Calculated properties

ε-indium sulphide, Br_S, 1 in every 18 substituted / HSE06 / calculated largest Eg near the Fermi energy 1.108 eV / calculated occupied-unoccupied gap 0.000 eV; vs experimental value: undoped In2S3 (beta, tetragonal, I41/amd): band gap = 2.0 eV (single crystal, optical absorption)
Ga3NAs2 (space group C2221) / HSE06 / calculated largest Eg near the Fermi energy 1.042 eV / calculated occupied-unoccupied gap 1.042 eV
distrontium divanadate (Sr2V2O7) (space group P-1), neutral Va_O (site 1 of 7), 44-atom simulation cell / DD-RSH-CAM / calculated largest Eg near the Fermi energy 5.053 eV / calculated occupied-unoccupied gap 5.053 eV / total spin moment ms of the cell 2 Bohr magnetons / largest local spin magnetic moment μ_spin 0.800 Bohr magnetons
chalcopyrite CuBSe2 (space group I-42d), W substituting for Cu, 1 in 8 / HSE06 / calculated largest Eg near the Fermi energy 0.513 eV / calculated occupied-unoccupied gap 0.000 eV / total spin moment ms of the cell 1 Bohr magnetons / largest local spin magnetic moment μ_spin 0.539 Bohr magnetons
Ag2PbGeS4 (space group Ama2) / HISS / calculated largest Eg near the Fermi energy 2.985 eV / calculated occupied-unoccupied gap 2.985 eV; vs experimental value: band gap = 1.68 eV (orthorhombic)
CaPdO3 (space group Cmcm), S_O (5-fold site), 1 in every 30 substituted / LDA / calculated largest Eg near the Fermi energy 0.625 eV / calculated occupied-unoccupied gap 0.625 eV
Rb2AuCl (space group R-3m), S_Cl, 1 in every 7 substituted / HSE06 / calculated largest Eg near the Fermi energy 1.978 eV / calculated occupied-unoccupied gap 1.147 eV / total spin moment ms of the cell 1 Bohr magnetons
In3GaP2Sb2 (space group P1), Zn_Ga, 1 in every 4 substituted / HSE06 / calculated largest Eg near the Fermi energy 0.251 eV / calculated occupied-unoccupied gap 0.000 eV
elpasolite Rb2NaAlF6 (space group Fm-3m), V substituting for Al, 1 in 4 / BLYP (remark: doubtful: the run may have ended in a false, metastable or unconverged electronic or spin state) / calculated largest Eg near the Fermi energy 3.961 eV / calculated occupied-unoccupied gap 0.000 eV
Al6As5Sb (space group P-4m2), P_As (site 3 of 3), 1 in every 20 substituted / RS-DDH / calculated largest Eg near the Fermi energy 1.699 eV / calculated occupied-unoccupied gap 1.699 eV
YMnGeO5 (space group P-1), neutral Va_Y, 32-atom simulation cell / mBEEF / calculated largest Eg near the Fermi energy 0.914 eV / calculated occupied-unoccupied gap 0.000 eV
ZnBi2O4 (space group C2/m), Ge_Bi, 1 in every 8 substituted / DSH / calculated largest Eg near the Fermi energy 2.587 eV / calculated occupied-unoccupied gap 2.587 eV / total spin moment ms of the cell 1 Bohr magnetons / largest local spin magnetic moment μ_spin 0.156 Bohr magnetons
Ga3Al5As8 (space group Pm), Si substituting for Al (site 2 of 5), 1 in 10 / HSE06 / calculated largest Eg near the Fermi energy 1.618 eV / calculated occupied-unoccupied gap 0.000 eV
zinc gallium oxide (ZnGa2O4) (space group I41/amd), Cr_Zn, 1 in every 4 substituted / r2SCAN (remark: doubtful: the cell's symmetry or starting geometry may have kept it from a lower structure) / calculated largest Eg near the Fermi energy 1.621 eV / calculated occupied-unoccupied gap 0.000 eV
trigermanium tetranitride (Ge3N4) (space group I41/amd), Mo_Ge (6-fold site), 1 in every 12 substituted / LDA (remark: doubtful: the moment doesn't fit the electron count, so bands are partly filled on this k-mesh) / calculated largest Eg near the Fermi energy 0.562 eV / calculated occupied-unoccupied gap 0.000 eV
Pb4SnSe5 (space group C2/m), neutral Va_Se (site 2 of 3), 30-atom simulation cell / HSE06 / calculated largest Eg near the Fermi energy 0.414 eV / calculated occupied-unoccupied gap 0.414 eV